Computed values

| Formula | Symmetry | expt. | Functional | Electronic permittivity by r2SCAN |
|---|---|---|---|---|
| orthorhombic KNaTe | Pnma, No. 62 | - | r²SCAN | 4.00 |
| monoclinic Hg5Cd12GeSe6S12 | Cm, No. 8 | - | r²SCAN | 6.76 |
| orthorhombic AgIn2PN4 | Pmn2_1, No. 31 | - | r²SCAN | 6.04 |
| monoclinic Bi2WO6 | C2/m, No. 12 | - | r²SCAN | 6.14 |
| orthorhombic CaB5O7F3 | Cmc2_1, No. 36 | - | r²SCAN | 2.36 |
| hexagonal Na5CuP2 | P6_3/mmc, No. 194 | - | r²SCAN | 5.95 |
| monoclinic GaAl2N3 | Cc, No. 9 | - | r²SCAN | 4.57 |
| hexagonal Ba3SbBO3 | P6_3/mmc, No. 194 | - | r²SCAN | 5.04 |
| InNbO4 | P2/c | - | r²SCAN | 4.84 |
| cristobalite-like GeSe2 | I-42d, No. 122 | - | r²SCAN | 6.93 |
| tetragonal MgZn3Se4 | I-42m, No. 121 | - | r²SCAN | 5.76 |
| tetragonal CdIn2GeN4 | I-42m, No. 121 | - | r²SCAN | 7.60 |
| CuZn2ScO4 | P-3m1 | - | r²SCAN | 4.61 |
| trigonal ZnGeTe2 | P3m1, No. 156 | - | r²SCAN | 16.40 |
| orthorhombic TaAsO5 | Ama2, No. 40 | - | r²SCAN | 3.55 |
| orthorhombic GeS | - | electronic permittivity = 14.8 (along c) | r²SCAN | 10.62 |
| tetragonal CuAlTe2 | P-4m2, No. 115 | - | r²SCAN | 8.51 |
| triclinic Zn20Ge2Si18AsN39 | P1, No. 1 | - | r²SCAN | 5.05 |
| monoclinic Cu5AuGa2Al4O12 | P2/m, No. 10 | - | r²SCAN | 5.62 |
| rhombohedral LuIn(BO3)2 | R-3, No. 148 | - | r²SCAN | 3.34 |
| monoclinic MgSnO3 | P2_1/c, No. 14 | - | r²SCAN | 3.77 |
| tetragonal HfSiO4 | I4_1/amd, No. 141 | HfSiO4 (phase not stated): electronic permittivity = 3.8 | r²SCAN | 3.71 |
| monoclinic InGaF4 | Cc, No. 9 | - | r²SCAN | 3.40 |
| tetragonal AlGeAsO6 | P4_2nm, No. 102 | - | r²SCAN | 3.81 |